With r2SCAN, we obtain for nitrogen incorporated on the oxygen sublattice (site 1 of 6) in orthorhombic Ti5VO10 in Amm2 (dopant: N, 5%) a density of states within about 0.4 eV of the Fermi level of 0.400 states/eV per atom, a spin polarisation near the Fermi level of 53.52 %, a net spin moment of the cell of 6.975 μB and a largest spin moment on one atom of 1.693 μB.
With r2SCAN, we obtain for aluminum incorporated on the zinc sublattice in monoclinic Mg2ZnO3 in P2/m (1-in-8 replacement) a lattice constant a of 5.185 Å, a lattice constant b of 2.998 Å, a lattice constant c of 7.337 Å, a mean distance from the doped site to its 6 nearest neighbours of 1.964 Å and a change in volume per atom of 0.691 %.
With PBEsol, we obtain for cubic LiPtAl2 in Fm-3m a density of states within about 0.4 eV of the Fermi level of 0.213 states/eV per atom.
When bulk WMoSe4 (alloy, P63/mmc) is measured, the smallest direct gap is 1.56 eV (optical absorption at room temperature). With rev-vdW-DF2, we obtain for a sheet of WMoSe4 in Pmmn (2 layers) a calculated smallest direct gap of 1.329 eV.
With HSE06@PBE, we obtain for the (11-20) face of trigonal SnGe2SeTe2 in P3m1 (4.2 Å thick film) an ionization potential of 5.06 eV.
With PBEsol, we obtain for trigonal In2GaAl3P6 in P31m a hole mass (harmonic mean over directions) of 0.301 m_e, a shear modulus (Hill average) of 40.43 GPa, a Young's modulus (Hill average) of 103.7 GPa, a highest zone-centre vibration of the computed cell of 412.8 cm⁻¹, an energy of mixing from InAlP2 and GaAlP2 in the P3m1 structure of -4.872 meV/atom and a Poisson's ratio (Hill average) of 0.282.
With PBE, we obtain for oxygen incorporated on the fluorine sublattice (2-fold site) in monoclinic Y4As3F3 in P2/m (dopant: O, 16.7%) a lattice constant a of 5.991 Å, a lattice constant b of 4.417 Å, a lattice constant c of 8.868 Å, a mean distance from the doped site to its 2 nearest neighbours of 1.993 Å and a change in volume per atom of -0.778 %.
With r2SCAN, we obtain for a (111) film of CoSi2 (about 9 Å thick) a density of states within about 0.2 eV of the Fermi level of 0.628 states/eV per atom.
With PET-OMat-S (machine-learned potential), we obtain for the (100) face of orthorhombic dinickel silicide in Pnma (9.8 Å thick film) a surface energy of 1.82 J/m².
With PBE, we obtain for hexagonal ordered Mg1.5Zn0.5In in P-62m a lowest optical phonon at the zone centre (negative if imaginary) of 67.13 cm⁻¹.
Calculations on a neutral cadmium self-interstitial in β-H2CdO2 (+1% biaxial strain in the (0001) plane of the ordered structure, 45-atom supercell, referenced to the pure elements) with MACE-MPA-0+D3(BJ) (machine-learned potential) yield a formation energy of 2.28 eV.
With PBE+D3(BJ), we obtain for chlorine incorporated on the sulfur sublattice in rhombohedral gallium(II) sulfide in R-3m (+2.4% (0001) epitaxial strain, dopant fraction 1/32) a lattice constant a of 3.703 Å, a lattice constant c of 22.67 Å, a mean distance from the doped site to its 3 nearest neighbours of 2.558 Å and a change in volume per atom of -0.193 %.
With rev-vdW-DF2, we obtain for a sheet of MnPSe3 in C2/m (2 layers) a work function of 5.00 eV.
In the lab, Ag (phase not stated) shows a work function of 4.26 eV (relatively uncertain, photoemission). Calculations on the (0001) face of 4H-elemental silver in P6_3/mmc (16.3 Å thick film) with PBEsol yield a work function of 4.66 eV.
With r2SCAN, we obtain for monoclinic AlGaBN3 in Pm a volume of 9.1 Å³ per atom.
With PBE, we obtain for the (100) face of orthorhombic SnGe4Si in Imm2 (d_slab = 6.1 Å, hydrogen termination) (remark: doubtful: it includes the strain energy of another functional's geometry) a surface energy relative to the bulk and H2 molecules of 0.320 J/m².
With PBE, we obtain for trigonal LiAgI2O6 in P3 a static dielectric constant of 8.2.
Experimentally, Mg0.5Zn0.5O (alloy) has a band gap of 4.5 eV (film, metastable solid solution). Calculations on the (11-20) face of trigonal ordered Mg0.5Zn0.5O in P3m1 (8.2 Å thick film) with LDA yield a calculated band gap of 2.08 eV.
With PBEsol, we obtain for monoclinic InAl2GaAsPSb2 in Cm a formation energy of -0.20 eV per atom.
Calculations on a neutral gallium antisite on the sulfur site in trigonal In3GaSe3S in P3m1 (relative to the pure elements, supercell of 32 atoms) with r²SCAN+D4 (remark: doubtful: it includes the strain energy of another functional's geometry) yield a formation energy of 3.69 eV.
Calculations on rhombohedral Fe2Sc3InS8 in R-3m with MACE-MPA-0 (machine-learned potential) yield a bulk modulus of 80 GPa.
Calculations on monoclinic manganese molybdate in P2/c with LDA (remark: not the ground state; doubtful: the moment doesn't fit the electron count, so bands are partly filled on this k-mesh) yield a calculated gap between filled and empty levels of 0.000 eV.
Experiment gives HfSiO4 (zircon type (hafnon), I41/amd) a density of 6.95 g/cm³ (synthetic). With r2SCAN, we obtain for orthorhombic hafnium orthosilicate in Fmmm a lattice constant a of 5.548 Å, a lattice constant b of 13.48 Å, a lattice constant c of 14.99 Å, a density of 3.207 g/cm³, a mean distance to the nearest neighbour of 1.716 Å and a mean distance from Hf to its 4 nearest neighbours of 1.921 Å.
With r²SCAN+rVV10, we obtain for a two-dimensional (2D) nanosheet of rhombohedral GeSb2Se2Te2 in R3m (1 ML) a calculated band gap of 0.51 eV.